With PET-OMat-S (machine-learned potential), we obtain for InAgS2 (space group #166) a V/N of 20.3 Å^3/atom. Experiment gives InAgS2 (R-3m) a volume of 19.76 Å³/atom (diffraction). Calculations on PdIrMn6 (space group #187) with PET-OMAD-S (machine-learned potential) yield a V/N of 11.3 Å^3/atom. Calculations on AlFeBi2O6 (space group #123) with PBE yield a V/N of 11.2 Å^3/atom. With PBEsol, we obtain for wurtzite InN (space group P63mc) (-1.5% biaxial strain in the (0001) plane) a V/N of 15.1 Å^3/atom. In experiments on unstrained InN (P63mc), the volume is 15.39 Å³/atom (diffraction). Calculations on W3GeSi5 (space group #44) (under biaxial strain of -1.6% in the (001) plane) with PBE yield a V/N of 13.6 Å^3/atom. With PBE, we obtain for Zr2HfO6 (space group P-3m1) (at 2.5 GPa) a V/N of 11.0 Å^3/atom. With WC, we obtain for AlInPAs (space group #25) (P = 1.5 GPa) a V/N of 23.8 Å^3/atom. With optB86b-vdW, we obtain for zinc-blende SiGe (space group F-43m) (+1% uniaxial strain along [111]) a V/N of 21.7 Å^3/atom. Calculations on Sn2Ru (space group #140) with r2SCAN yield a V/N of 19.6 Å^3/atom. As measured, it has a volume of 19.37 Å³/atom (diffraction). Calculations on WNbSe3Te (space group P3m1) with rev-vdW-DF2 yield a V/N of 22.3 Å^3/atom. With PBEsol, we obtain for zinc-blende AlAs (P = 3 GPa) a V/N of 22.1 Å^3/atom. In experiments on AlAs (F-43m) at ambient pressure, the volume is 22.67 Å³/atom (diffraction). Calculations on MoHfN2 (space group #174) with PW91 yield a V/N of 11.8 Å^3/atom. With LDA, we obtain for Cd2Br3I (space group #187) a V/N of 34.2 Å^3/atom. With r2SCAN, we obtain for RbBSe3 (space group #14) (under biaxial strain of +1.6% in the (100) plane) a V/N of 28.3 Å^3/atom. In the lab, unstrained RbBSe3 (P21/c) shows a volume of 26.77 Å³/atom (diffraction). Calculations on W4S3Se5 (space group #156) with r2SCAN+rVV10 yield a V/N of 19.7 Å^3/atom. With PBE+U, we obtain for Fe4YGd3O12 (space group #6) a V/N of 11.8 Å^3/atom. Calculations on Sn2Ni3Sb2 (space group #12) with optB88-vdW yield a V/N of 19.0 Å^3/atom. Calculations on Pb2Bi2O7 (space group #227) with PBE yield a V/N of 16.2 Å^3/atom. With rev-vdW-DF2, we obtain for Sn2TiSSe5 (space group #156) (under uniaxial strain of +3% in the [11-20] direction) a V/N of 24.6 Å^3/atom. Calculations on SbGa4P3As2 (space group #160) with GFN1-xTB (tight binding) yield a V/N of 24.0 Å^3/atom. Calculations on ScInO3 (space group P63/mmc) (at 9 GPa) with PBE yield a V/N of 12.6 Å^3/atom. With MACE-MPA-0 (machine-learned potential), we obtain for Sn2Fe5VGe2 (space group #8) a V/N of 15.0 Å^3/atom. Calculations on Nb6As5P (space group #5) (under biaxial strain of +3% in the (001) plane) with PET-OMAD-S (machine-learned potential) yield a V/N of 17.7 Å^3/atom. Calculations on Os4RbCsO12 (space group #119) with MACE-MPA-0 (machine-learned potential) (remark: doubtful) yield a V/N of 15.0 Å^3/atom.